Relaxed structures from a DFT study of Rh on Zn's site in ZnSe (F-43m)

They can include metastable forms and reference structures, such as a clean host or a free molecule. Learned potentials proposed many of the starting structures, and made any amorphous part.

A periodic cell (RhSe27Zn26, charge +1), relaxed in r2SCAN with forces of up to 0.15 eV/Å left:
54
Lattice="-8.4998 0 8.4998 0 8.4998 8.4998 -8.4998 8.4998 0" pbc="T T T"
Zn -5.686 5.721 0.036
Zn -2.836 0.078 2.835
Zn -2.804 5.573 2.805
Zn -8.467 5.723 2.82
Zn -8.474 11.311 2.872
Zn -5.535 8.386 2.967
Se -4.247 4.214 4.252
Se -7.062 7.043 4.308
Se -9.897 9.906 4.281
Zn -2.954 8.398 5.542
Zn -5.667 0.078 5.663
Zn -5.691 5.573 5.699
Zn -11.333 5.691 5.669
Zn -8.487 8.489 5.697
Zn -11.324 11.345 5.678
Zn -5.683 11.354 5.682
Se -7.112 4.152 7.114
Se -4.299 7.049 7.066
Se -9.904 7.062 7.097
Se -12.723 9.906 7.104
Se -7.084 9.923 7.088
Se -9.906 12.763 7.09
Rh -8.494 0.288 8.508
Zn -8.5 5.636 8.499
Zn -2.815 5.721 8.458
Zn -11.306 8.489 8.513
Zn -5.693 8.491 8.489
Zn -14.135 11.307 8.53
Zn -8.498 11.344 8.501
Zn -2.866 11.309 8.465
Se -9.822 15.719 9.823
Se -9.886 4.152 9.888
Se -12.696 7.043 9.936
Se -7.095 7.062 9.904
Se -9.913 9.924 9.913
Se -4.275 9.911 9.897
Se -12.726 12.786 9.917
Se -7.09 12.766 9.912
Se -15.432 9.777 10.075
Zn -5.668 5.692 11.33
Zn -8.511 8.492 11.303
Zn -5.675 11.349 11.321
Zn -11.32 11.352 11.316
Se -9.933 7.048 12.696
Se -7.101 9.91 12.721
Se -9.924 12.789 12.722
Se -12.749 9.965 12.752
Se -15.58 12.786 12.774
Se -12.749 15.612 12.75
Zn -8.53 11.318 14.122
Zn -8.538 5.722 14.18
Se -10.056 9.79 15.431
Se -12.775 12.787 15.581
Se -15.678 15.721 15.677

A periodic cell (RhSe27Zn26, charge +1, atomic moments summing to 1.7 μB), relaxed in r2SCAN with forces of up to 0.15 eV/Å left:
54
Lattice="-8.4998 0 8.4998 0 8.4998 8.4998 -8.4998 8.4998 0" pbc="T T T"
Zn -5.645 5.64 0.048
Zn -2.827 0.045 2.828
Zn -5.654 2.824 2.843
Zn -2.844 5.672 2.839
Zn -5.654 8.503 2.849
Zn -8.45 5.635 2.863
Se -9.901 9.908 4.25
Se -4.25 4.238 4.25
Se -7.074 7.083 4.253
Zn -0.053 5.637 5.637
Zn -5.674 0.045 5.669
Zn -2.848 2.823 5.655
Zn -8.479 2.876 5.65
Zn -11.327 5.689 5.673
Zn -5.658 5.672 5.659
Zn -8.492 8.499 5.675
Zn -5.668 11.331 5.67
Se -7.084 4.263 7.085
Se -9.915 7.088 7.086
Se -4.249 7.085 7.075
Se -12.754 9.907 7.099
Se -7.079 9.911 7.08
Se -9.921 12.714 7.078
Zn -2.855 5.642 8.448
Zn -11.344 2.873 8.518
Zn -5.653 2.876 8.479
Zn -8.5 5.687 8.499
Zn -11.327 8.5 8.508
Zn -5.673 8.5 8.491
Zn -8.5 11.317 8.499
Rh -8.491 16.968 8.507
Se -9.915 4.264 9.916
Se -12.75 7.085 9.924
Se -7.083 7.088 9.916
Se -15.579 9.936 9.929
Se -9.919 9.912 9.919
Se -4.245 9.908 9.902
Se -7.077 12.715 9.922
Se -12.744 12.759 9.929
Se -9.889 15.53 9.899
Zn -5.673 5.691 11.325
Zn -8.508 8.5 11.324
Zn -11.33 11.331 11.33
Zn -8.523 2.88 11.351
Se -9.924 7.084 12.746
Se -9.93 12.757 12.748
Se -12.747 9.928 12.753
Se -7.097 9.909 12.751
Se -15.567 12.758 12.755
Se -12.748 15.596 12.751
Zn -11.34 8.505 14.155
Se -9.911 9.929 15.58
Se -12.751 12.757 15.572
Se -15.609 15.528 15.601

A periodic cell (RhSe27Zn26, charge +3), relaxed in r2SCAN with forces of up to 0.13 eV/Å left:
54
Lattice="-8.4998 0 8.4998 0 8.4998 8.4998 -8.4998 8.4998 0" pbc="T T T"
Zn -2.886 2.877 0.093
Zn -5.617 5.619 0.059
Zn -5.674 2.864 2.83
Zn -2.859 5.671 2.84
Zn -2.915 0.088 2.891
Zn -0.105 2.873 2.863
Zn -8.446 5.619 2.882
Zn -5.636 8.434 2.863
Se -4.257 4.245 4.247
Se -7.102 7.086 4.253
Se -9.921 9.899 4.265
Zn -5.608 0.089 5.588
Zn -8.412 2.877 5.616
Zn -0.079 5.617 5.599
Zn -5.665 5.672 5.639
Zn -2.88 8.435 5.623
Zn -2.842 2.858 5.656
Zn -11.317 5.667 5.682
Zn -8.507 8.498 5.693
Zn -5.692 11.305 5.671
Se -7.095 4.268 7.078
Se -9.923 7.074 7.077
Se -4.277 7.085 7.081
Se -12.732 9.901 7.078
Se -7.095 9.908 7.079
Se -9.913 12.736 7.089
Zn -5.638 2.873 8.394
Zn -2.904 5.619 8.417
Zn -8.508 5.701 8.492
Zn -11.306 8.498 8.492
Zn -5.713 8.498 8.491
Zn -8.508 11.305 8.493
Rh -8.5 16.891 8.498
Se -15.674 9.853 9.822
Se -9.921 4.269 9.906
Se -12.741 7.085 9.901
Se -7.093 7.075 9.909
Se -9.922 9.908 9.907
Se -4.289 9.903 9.907
Se -12.768 12.719 9.919
Se -7.103 12.739 9.897
Se -9.94 15.602 9.913
Zn -5.701 5.667 11.298
Zn -8.51 8.499 11.29
Zn -11.328 11.306 11.31
Se -9.918 7.086 12.729
Se -12.757 9.921 12.742
Se -7.094 9.902 12.716
Se -15.58 12.72 12.732
Se -12.759 15.539 12.742
Se -9.938 12.719 12.752
Se -12.748 12.719 15.561
Se -15.582 15.6 15.564
Se -9.833 9.843 15.675

A periodic cell (RhSe27Zn26, charge -1, atomic moments summing to 1.7 μB), relaxed in r2SCAN with forces of up to 0.20 eV/Å left:
54
Lattice="-8.4998 0 8.4998 0 8.4998 8.4998 -8.4998 8.4998 0" pbc="T T T"
Zn -2.811 5.623 2.814
Zn -5.608 8.462 2.891
Se -4.248 4.226 4.252
Se -7.074 7.05 4.273
Se -9.917 9.904 4.256
Zn -2.89 8.466 5.609
Zn -5.685 5.623 5.689
Zn -8.495 8.497 5.662
Zn -11.325 11.331 5.676
Se -7.093 4.19 7.099
Se -9.911 7.068 7.089
Se -4.267 7.051 7.08
Se -12.745 9.904 7.083
Se -7.08 9.914 7.083
Se -9.914 12.754 7.085
Rh -8.505 0.276 8.496
Zn -8.5 5.639 8.499
Zn -11.339 8.497 8.505
Zn -5.661 8.499 8.495
Zn -14.153 11.308 8.549
Zn -8.499 11.35 8.5
Zn -11.296 14.211 8.531
Se -9.9 4.19 9.905
Se -12.727 7.049 9.924
Se -7.087 7.07 9.912
Se -9.917 9.913 9.918
Se -4.251 9.905 9.919
Se -12.734 12.77 9.918
Se -7.082 12.755 9.917
Se -9.874 15.63 9.88
Se -15.446 9.915 10.056
Zn -8.505 8.499 11.338
Zn -16.952 11.31 11.348
Zn -5.674 11.332 11.324
Zn -11.337 11.351 11.335
Zn -14.159 14.172 11.339
Zn -8.529 14.211 11.299
Zn -11.304 16.972 11.306
Se -9.92 7.051 12.732
Se -12.75 9.934 12.75
Se -7.08 9.905 12.747
Se -9.92 12.771 12.732
Se -15.58 12.77 12.766
Se -12.749 15.593 12.75
Zn -8.545 11.317 14.147
Zn -14.163 11.352 14.163
Zn -16.968 14.212 14.202
Zn -11.341 14.171 14.158
Zn -14.195 16.971 14.194
Se -10.058 9.934 15.437
Se -12.766 12.772 15.581
Se -15.62 15.63 15.625
Zn -11.35 11.315 16.953
Zn -14.201 14.211 16.969

A periodic cell (RhSe27Zn26, charge -3), relaxed in r2SCAN with forces of up to 0.18 eV/Å left:
54
Lattice="-8.4998 0 8.4998 0 8.4998 8.4998 -8.4998 8.4998 0" pbc="T T T"
Zn -2.714 0.024 2.709
Zn -5.72 2.906 2.84
Zn -5.66 8.536 2.906
Zn -8.511 11.416 2.934
Se -4.261 4.291 4.259
Se -7.097 7.073 4.269
Se -9.953 9.96 4.301
Zn -2.844 2.906 5.715
Zn -5.716 5.678 5.713
Zn -8.497 8.518 5.661
Zn -2.908 8.543 5.663
Zn -8.067 2.078 6.295
Se -12.717 9.847 7
Se -7.075 4.261 7.098
Se -9.909 7.074 7.085
Se -4.271 7.076 7.094
Se -7.077 9.951 7.076
Se -9.898 12.821 7.089
Zn -6.28 2.081 8.092
Rh -8.226 0.444 8.227
Zn -8.491 5.633 8.489
Zn -11.324 8.52 8.5
Zn -5.665 8.52 8.494
Zn -8.5 11.385 8.497
Zn -2.935 11.413 8.504
Zn -11.293 14.254 8.642
Se -9.746 15.777 9.743
Se -12.759 12.688 9.778
Se -9.944 4.265 9.942
Se -12.765 7.119 9.925
Se -7.088 7.08 9.91
Se -9.912 9.944 9.912
Se -7.091 12.822 9.895
Se -4.302 9.962 9.951
Se -15.606 9.961 10.224
Zn -14.071 14.099 11.21
Zn -11.334 5.723 11.334
Zn -8.504 8.524 11.326
Zn -11.329 11.532 11.332
Zn -8.653 14.249 11.291
Se -12.595 15.505 12.597
Se -6.996 9.845 12.719
Se -12.737 9.986 12.735
Se -9.927 7.124 12.768
Se -9.772 12.679 12.768
Se -15.55 12.845 12.76
Zn -14.017 16.842 14.016
Zn -14.147 11.387 14.141
Zn -11.216 14.09 14.067
Zn -16.93 14.267 14.206
Se -15.519 15.676 15.515
Se -10.215 9.968 15.599
Se -12.766 12.841 15.55
Zn -14.211 14.267 16.925

A periodic cell (RhSe27Zn26, charge -2, atomic moments summing to 0.9 μB), relaxed in r2SCAN with forces of up to 0.15 eV/Å left:
54
Lattice="-8.4998 0 8.4998 0 8.4998 8.4998 -8.4998 8.4998 0" pbc="T T T"
Zn -5.707 2.893 2.823
Zn -5.59 8.446 2.937
Zn -8.484 11.355 2.901
Se -4.248 4.27 4.246
Se -7.097 7.066 4.266
Se -9.939 9.938 4.285
Zn -2.944 8.446 5.591
Zn -2.828 2.893 5.702
Zn -5.673 5.692 5.672
Zn -8.494 8.512 5.668
Zn -8.108 2.284 6.216
Se -12.732 9.866 7.011
Se -7.071 4.335 7.094
Se -9.926 7.085 7.084
Se -4.266 7.064 7.099
Se -7.081 9.938 7.082
Se -9.906 12.81 7.098
Zn -6.226 2.26 8.098
Rh -8.283 0.624 8.273
Zn -8.509 5.688 8.512
Zn -11.328 8.536 8.507
Zn -5.671 8.511 8.495
Zn -8.501 11.377 8.498
Zn -2.905 11.355 8.483
Zn -11.299 14.24 8.646
Se -12.766 12.692 9.797
Se -9.789 15.761 9.789
Se -9.906 4.209 9.907
Se -12.73 7.081 9.918
Se -7.082 7.087 9.934
Se -4.284 9.937 9.941
Se -9.918 9.951 9.919
Se -7.099 12.811 9.904
Se -15.443 9.947 10.205
Zn -14.083 14.094 11.237
Zn -11.307 5.654 11.304
Zn -8.509 8.539 11.331
Zn -11.325 11.519 11.332
Zn -8.649 14.238 11.3
Zn -11.256 16.991 11.256
Se -9.922 7.082 12.73
Se -7.008 9.868 12.735
Se -12.739 9.97 12.737
Se -12.645 15.501 12.652
Se -9.783 12.683 12.779
Se -15.57 12.818 12.773
Zn -11.234 14.087 14.085
Zn -14.052 16.874 14.051
Zn -14.158 11.369 14.154
Zn -16.954 14.262 14.219
Se -10.21 9.955 15.435
Se -12.776 12.818 15.569
Se -15.571 15.725 15.566
Zn -14.225 14.263 16.948

A periodic cell (RhSe27Zn26, atomic moments summing to 2.5 μB), relaxed in r2SCAN with forces of up to 0.19 eV/Å left:
54
Lattice="-8.4998 0 8.4998 0 8.4998 8.4998 -8.4998 8.4998 0" pbc="T T T"
Zn -2.836 2.842 0.006
Zn -2.844 0.019 2.843
Zn -5.666 2.844 2.834
Zn -0.007 2.844 2.837
Zn -8.496 5.659 2.85
Se -4.249 4.254 4.251
Se -7.08 7.081 4.25
Se -9.916 9.915 4.256
Zn -5.657 0.019 5.656
Zn -8.495 2.842 5.663
Zn -2.834 2.845 5.665
Zn -11.332 5.673 5.668
Zn -5.668 5.675 5.666
Zn -8.498 8.504 5.667
Se -7.082 4.251 7.084
Se -9.916 7.083 7.084
Se -4.249 7.081 7.081
Se -12.743 9.915 7.083
Se -7.084 9.917 7.084
Se -9.916 12.75 7.082
Zn -5.662 2.844 8.493
Zn -14.149 5.66 8.504
Zn -8.499 5.673 8.499
Zn -2.85 5.661 8.495
Zn -11.333 8.505 8.502
Zn -5.668 8.505 8.496
Zn -8.5 11.343 8.499
Rh -8.495 16.968 8.504
Se -9.915 4.252 9.917
Se -12.748 7.08 9.919
Se -7.082 7.083 9.918
Se -15.556 9.941 9.943
Se -9.915 9.917 9.916
Se -4.256 9.915 9.917
Se -12.754 12.742 9.922
Se -7.081 12.75 9.918
Se -9.956 15.539 9.958
Zn -11.333 5.674 11.333
Zn -5.668 5.674 11.331
Zn -14.157 8.508 11.341
Zn -8.503 8.505 11.332
Zn -11.333 11.338 11.334
Se -7.082 9.914 12.745
Se -15.577 12.741 12.745
Se -9.917 7.081 12.751
Se -12.748 9.924 12.751
Se -9.921 12.741 12.757
Se -12.748 15.582 12.75
Zn -8.503 5.66 14.149
Zn -11.34 8.508 14.159
Zn -14.165 11.338 14.167
Se -15.541 15.539 15.543
Se -9.937 9.937 15.563
Se -12.742 12.741 15.58

A periodic cell (RhSe27Zn26, charge +2, atomic moments summing to 0.8 μB), relaxed in r2SCAN with forces of up to 0.13 eV/Å left:
54
Lattice="-8.4998 0 8.4998 0 8.4998 8.4998 -8.4998 8.4998 0" pbc="T T T"
Zn -5.642 5.655 0.046
Zn -5.676 2.855 2.825
Zn -2.839 5.633 2.824
Zn -2.888 0.081 2.869
Zn -0.056 2.844 2.855
Zn -8.457 5.654 2.862
Zn -5.612 8.432 2.889
Se -4.255 4.231 4.245
Se -7.085 7.069 4.272
Se -9.916 9.903 4.267
Zn -5.633 0.081 5.612
Zn -0.064 5.657 5.62
Zn -2.901 8.439 5.599
Zn -2.839 2.853 5.663
Zn -5.677 5.633 5.662
Zn -11.326 5.672 5.675
Zn -8.503 8.492 5.688
Zn -5.69 11.32 5.671
Se -7.108 4.218 7.086
Se -9.92 7.067 7.082
Se -4.287 7.074 7.07
Se -12.735 9.902 7.084
Se -7.095 9.911 7.08
Se -9.914 12.75 7.086
Zn -5.648 2.843 8.444
Zn -2.879 5.658 8.434
Zn -8.508 5.671 8.492
Zn -11.313 8.493 8.498
Zn -5.706 8.494 8.489
Rh -0.006 8.495 8.495
Zn -8.507 11.323 8.493
Zn -2.878 11.344 8.53
Se -9.913 4.218 9.894
Se -12.728 7.069 9.915
Se -7.097 7.067 9.904
Se -15.574 9.819 9.927
Se -9.92 9.911 9.904
Se -4.283 9.904 9.902
Se -12.757 12.74 9.914
Se -7.099 12.748 9.903
Se -9.906 15.618 9.896
Zn -5.694 5.67 11.306
Zn -8.511 8.494 11.294
Zn -11.331 11.319 11.31
Se -9.929 7.073 12.713
Se -12.759 9.933 12.742
Se -7.099 9.904 12.718
Se -15.585 12.74 12.744
Se -9.939 12.744 12.735
Se -12.76 15.562 12.741
Zn -8.473 11.346 14.119
Se -9.942 9.833 15.557
Se -12.764 12.743 15.565
Se -15.605 15.619 15.595

A periodic cell (RhSe27Zn26, charge -2, atomic moments summing to 0.9 μB), relaxed in r2SCAN with forces of up to 0.14 eV/Å left:
54
Lattice="-8.4998 0 8.4998 0 8.4998 8.4998 -8.4998 8.4998 0" pbc="T T T"
Zn -5.659 2.862 2.798
Zn -11.261 8.48 2.791
Zn -8.465 11.329 2.931
Zn -5.592 8.421 2.987
Se -4.234 4.259 4.245
Se -7.08 7.034 4.314
Se -9.937 9.926 4.304
Zn -2.836 2.877 5.713
Zn -5.623 5.667 5.718
Zn -8.498 8.506 5.682
Se -7.122 4.265 7.026
Se -12.778 9.892 7.016
Se -9.938 7.084 7.102
Se -4.205 7.096 7.098
Se -7.073 9.933 7.085
Se -9.91 12.803 7.102
Zn -6.475 2.084 7.926
Rh -8.216 0.473 8.514
Zn -8.496 5.655 8.498
Zn -11.388 8.534 8.496
Zn -5.643 8.508 8.489
Zn -8.507 11.373 8.49
Zn -11.292 14.232 8.666
Se -12.821 12.725 9.764
Se -9.791 15.736 9.837
Se -9.875 4.207 9.931
Se -12.735 7.066 9.94
Se -7.085 7.09 9.904
Se -9.94 9.938 9.894
Se -4.221 9.929 9.905
Se -7.078 12.788 9.901
Se -15.332 10.022 10.3
Zn -11.448 11.424 11.236
Zn -14.113 14.097 11.245
Zn -11.286 5.659 11.318
Zn -8.507 8.535 11.307
Zn -8.546 14.265 11.269
Se -9.968 12.799 12.643
Se -9.899 7.092 12.736
Se -7.076 9.944 12.709
Se -12.732 15.555 12.666
Se -12.69 9.947 12.793
Se -15.567 12.825 12.804
Zn -5.647 8.443 14.08
Zn -8.581 11.408 14.07
Zn -11.334 14.183 14.13
Zn -11.295 8.545 14.182
Zn -14.146 11.367 14.151
Zn -16.954 14.263 14.234
Se -9.889 9.953 15.493
Se -12.734 12.779 15.586
Se -15.578 15.702 15.6
Zn -11.28 11.316 16.936
Zn -14.198 14.244 16.944

A periodic cell (RhSe27Zn26, charge -3), relaxed in r2SCAN with forces of up to 0.12 eV/Å left:
54
Lattice="-8.4998 0 8.4998 0 8.4998 8.4998 -8.4998 8.4998 0" pbc="T T T"
Zn -5.672 2.865 2.818
Zn -11.26 8.48 2.79
Zn -5.625 8.471 2.93
Zn -8.491 11.319 2.927
Se -4.231 4.273 4.246
Se -7.079 7.049 4.297
Se -9.95 9.93 4.315
Zn -5.634 5.685 5.715
Zn -8.494 8.507 5.673
Zn -11.341 11.379 5.726
Se -7.11 4.27 7.03
Se -12.771 9.886 7.015
Se -9.928 7.076 7.096
Se -4.2 7.106 7.097
Se -7.068 9.939 7.08
Se -9.91 12.811 7.102
Zn -6.513 2.029 7.891
Rh -8.192 0.422 8.499
Zn -8.498 5.636 8.502
Zn -11.39 8.526 8.49
Zn -5.637 8.514 8.492
Zn -8.507 11.381 8.491
Zn -11.269 14.262 8.684
Se -12.802 12.731 9.757
Se -9.768 15.797 9.824
Se -9.895 4.213 9.938
Se -12.755 7.068 9.921
Se -7.083 7.087 9.902
Se -9.936 9.933 9.895
Se -4.232 9.939 9.92
Se -7.076 12.791 9.905
Se -15.413 10.035 10.283
Zn -11.445 11.429 11.247
Zn -14.109 14.084 11.246
Zn -8.559 14.291 11.249
Zn -11.29 5.688 11.307
Zn -8.509 8.526 11.323
Se -9.946 12.799 12.644
Se -7.077 9.931 12.727
Se -12.727 15.548 12.662
Se -9.901 7.093 12.757
Se -12.685 9.94 12.785
Se -15.566 12.816 12.789
Zn -14.132 11.372 14.131
Zn -8.601 11.387 14.111
Zn -11.332 14.168 14.125
Zn -14.16 16.901 14.109
Zn -11.264 8.594 14.214
Zn -16.911 14.256 14.232
Se -9.864 9.95 15.566
Se -12.718 12.762 15.578
Se -15.58 15.671 15.615
Zn -11.275 11.3 16.929
Zn -14.195 14.223 16.902

A periodic cell (RhSe64Zn63, charge +1, atomic moments summing to 1.7 μB), relaxed in r2SCAN:
128
Lattice="-11.333 0 11.333 0 11.333 11.333 -11.333 11.333 0" pbc="T T T"
Zn -5.667 5.67 0.01
Zn -8.484 8.471 0.042
Rh -11.328 11.324 0.004
Zn -2.818 0.034 2.821
Zn -5.662 2.831 2.835
Zn -8.484 5.644 2.848
Zn -2.841 5.678 2.839
Zn -5.666 8.498 2.841
Zn -11.288 8.463 2.862
Zn -8.489 11.333 2.851
Se -4.248 4.244 4.248
Se -12.734 12.747 4.245
Se -7.081 7.077 4.252
Se -9.91 9.916 4.255
Zn -5.667 0.009 5.666
Zn -8.496 2.832 5.668
Zn -2.838 2.832 5.664
Zn -11.321 5.669 5.667
Zn -5.667 5.662 5.666
Zn -0.013 5.67 5.666
Zn -14.159 8.507 5.673
Zn -8.489 8.496 5.671
Zn -2.844 8.496 5.661
Zn -11.327 11.331 5.677
Zn -5.666 11.332 5.667
Zn -8.499 14.168 5.672
Se -7.085 4.244 7.085
Se -9.915 7.085 7.084
Se -4.252 7.076 7.081
Se -12.748 9.918 7.085
Se -7.081 9.915 7.084
Se -15.583 12.743 7.085
Se -9.913 12.749 7.083
Se -12.75 15.571 7.078
Zn -8.516 0.033 8.511
Zn -5.672 2.831 8.497
Zn -11.321 2.875 8.484
Zn -2.85 5.645 8.484
Zn -14.166 5.685 8.5
Zn -8.493 5.677 8.493
Zn -16.995 8.508 8.508
Zn -11.329 8.506 8.501
Zn -5.668 8.498 8.491
Zn -0.046 8.463 8.47
Zn -14.163 11.335 8.504
Zn -8.5 11.332 8.5
Zn -11.334 14.162 8.5
Zn -5.67 14.168 8.499
Zn -8.502 16.994 8.502
Se -9.92 4.264 9.92
Se -12.751 7.092 9.916
Se -7.082 7.086 9.916
Se -15.583 9.918 9.919
Se -9.915 9.918 9.916
Se -4.247 9.918 9.911
Se -18.427 12.746 9.934
Se -12.749 12.748 9.917
Se -7.082 12.749 9.913
Se -15.589 15.571 9.917
Se -9.913 15.575 9.913
Se -12.756 18.383 9.909
Zn -14.174 2.869 11.342
Zn -8.492 2.872 11.323
Zn -11.333 5.694 11.333
Zn -5.666 5.67 11.322
Zn -14.166 8.506 11.337
Zn -8.501 8.506 11.329
Zn -2.849 8.473 11.289
Zn -16.992 11.332 11.34
Zn -11.333 11.334 11.333
Zn -5.675 11.332 11.325
Zn -14.167 14.161 11.332
Zn -8.5 14.161 11.333
Zn -11.333 16.976 11.333
Se -12.746 4.265 12.747
Se -7.083 9.918 12.747
Se -9.917 12.748 12.749
Se -4.239 12.746 12.733
Se -7.077 15.57 12.749
Se -15.577 18.42 12.749
Se -12.7 21.211 12.715
Se -15.584 7.086 12.751
Se -9.915 7.093 12.751
Se -18.419 9.918 12.755
Se -12.75 9.918 12.75
Se -15.584 12.749 12.753
Se -21.251 12.762 12.762
Se -18.414 15.591 12.759
Se -12.753 15.576 12.753
Se -9.91 18.383 12.757
Zn -11.347 2.877 14.184
Zn -8.501 5.687 14.166
Zn -11.338 8.506 14.165
Zn -5.671 8.508 14.158
Zn -14.167 11.333 14.166
Zn -8.504 11.335 14.161
Zn -16.995 14.168 14.168
Zn -11.333 14.162 14.166
Zn -14.164 16.994 14.164
Se -12.751 7.086 15.582
Se -15.585 9.915 15.582
Se -9.918 9.918 15.581
Se -12.753 12.749 15.583
Se -7.083 12.743 15.581
Se -18.413 12.755 15.587
Se -21.24 15.594 15.589
Se -15.584 15.587 15.584
Se -9.917 15.571 15.588
Se -18.412 18.428 15.585
Se -12.752 18.416 15.583
Se -15.562 21.254 15.563
Zn -8.507 8.508 16.993
Zn -11.34 11.332 16.988
Zn -14.167 14.168 16.995
Zn -17 17.007 17
Se -12.756 9.916 18.411
Se -9.932 12.747 18.422
Se -15.584 12.755 18.414
Se -18.414 15.587 18.416
Se -12.759 15.593 18.412
Se -21.247 18.416 18.417
Se -15.586 18.427 18.415
Se -18.436 21.254 18.436
Zn -14.175 11.333 19.818
Se -12.745 12.758 21.243
Se -15.584 15.591 21.242
Se -18.421 18.419 21.25
Se -21.298 21.209 21.283

A periodic cell (RhSe64Zn63, charge -1, atomic moments summing to 1.7 μB), relaxed in r2SCAN:
128
Lattice="-11.333 0 11.333 0 11.333 11.333 -11.333 11.333 0" pbc="T T T"
Zn -2.813 5.626 2.815
Zn -5.662 8.486 2.825
Zn -8.433 11.312 2.9
Se -4.246 4.234 4.249
Se -12.747 12.741 4.246
Se -7.081 7.071 4.252
Se -9.91 9.898 4.259
Zn -5.666 5.654 5.668
Zn -8.508 8.486 5.671
Zn -2.823 8.487 5.665
Zn -17 11.331 5.667
Zn -11.327 11.331 5.652
Zn -5.667 11.319 5.666
Zn -14.152 14.154 5.663
Se -7.084 4.234 7.087
Se -9.914 7.06 7.093
Se -4.249 7.071 7.084
Se -12.745 9.911 7.083
Se -7.082 9.899 7.085
Se -15.58 12.745 7.086
Se -9.912 12.746 7.082
Se -12.747 15.584 7.086
Zn -2.9 11.313 8.433
Zn -8.518 5.626 8.52
Zn -11.334 8.488 8.499
Zn -5.668 8.487 8.51
Zn -14.166 11.327 8.5
Zn -8.494 11.331 8.496
Zn -17.005 14.154 8.514
Zn -11.326 14.171 8.499
Zn -14.153 17.011 8.514
Se -9.924 4.196 9.928
Se -12.745 7.065 9.921
Se -7.091 7.061 9.917
Se -15.583 9.911 9.922
Se -9.914 9.908 9.916
Se -4.255 9.899 9.913
Se -18.421 12.74 9.92
Se -12.749 12.749 9.918
Se -7.08 12.747 9.915
Se -15.581 15.583 9.919
Se -9.916 15.591 9.918
Se -12.748 18.433 9.918
Rh -11.34 0.286 11.328
Zn -11.333 5.626 11.334
Zn -14.167 8.488 11.332
Zn -8.498 8.488 11.335
Zn -17.015 11.331 11.34
Zn -11.333 11.33 11.333
Zn -5.65 11.332 11.328
Zn -14.167 14.171 11.34
Zn -8.498 14.171 11.327
Zn -16.986 17.01 11.344
Zn -11.332 17.029 11.334
Zn -19.831 14.133 11.383
Zn -14.12 19.886 11.368
Se -12.739 4.196 12.742
Se -9.919 7.065 12.747
Se -7.081 9.912 12.746
Se -9.917 12.749 12.749
Se -4.243 12.741 12.748
Se -12.748 15.591 12.75
Se -7.083 15.584 12.749
Se -15.571 18.433 12.745
Se -9.916 18.433 12.75
Se -12.693 21.313 12.697
Se -15.573 7.06 12.752
Se -18.408 9.898 12.757
Se -12.75 9.908 12.752
Se -15.585 12.746 12.754
Se -18.399 15.594 12.755
Se -21.12 12.743 12.881
Zn -11.366 19.885 14.122
Zn -14.127 22.632 14.128
Zn -11.331 8.488 14.168
Zn -14.171 11.331 14.172
Zn -8.5 11.328 14.166
Zn -22.617 14.134 14.169
Zn -16.998 14.172 14.174
Zn -11.339 14.171 14.168
Zn -5.661 14.155 14.153
Zn -19.826 16.995 14.173
Zn -14.166 17.019 14.167
Zn -8.512 17.011 14.154
Zn -16.99 19.835 14.168
Se -12.75 7.061 15.576
Se -15.581 9.899 15.584
Se -9.92 9.911 15.585
Se -12.752 12.747 15.586
Se -7.085 12.746 15.581
Se -18.378 12.76 15.621
Se -21.244 15.595 15.601
Se -15.579 15.595 15.58
Se -9.917 15.584 15.582
Se -18.414 18.421 15.585
Se -12.745 18.433 15.571
Se -15.579 21.257 15.58
Zn -11.338 11.332 17.015
Zn -19.825 14.172 17.001
Zn -14.173 14.173 16.999
Zn -8.513 14.155 17.005
Zn -22.655 17.01 17.014
Zn -16.999 17.005 17
Zn -11.344 17.012 16.985
Zn -19.831 19.835 17.009
Zn -14.168 19.835 16.99
Se -12.754 9.899 18.411
Se -9.918 12.741 18.423
Se -15.621 12.761 18.378
Se -18.419 15.595 18.421
Se -12.755 15.597 18.398
Se -21.253 18.433 18.429
Se -15.584 18.422 18.415
Se -18.42 21.257 18.421
Zn -11.379 14.14 19.828
Zn -17 14.173 19.826
Zn -19.832 17.019 19.833
Zn -14.173 16.996 19.827
Zn -17.009 19.835 19.831
Zn -22.631 19.886 19.879
Zn -19.872 22.631 19.873
Se -12.887 12.758 21.112
Se -15.601 15.597 21.244
Se -18.428 18.433 21.255
Se -21.304 21.313 21.307
Zn -14.171 14.14 22.619
Zn -19.877 19.885 22.633
Zn -17.014 17.012 22.656
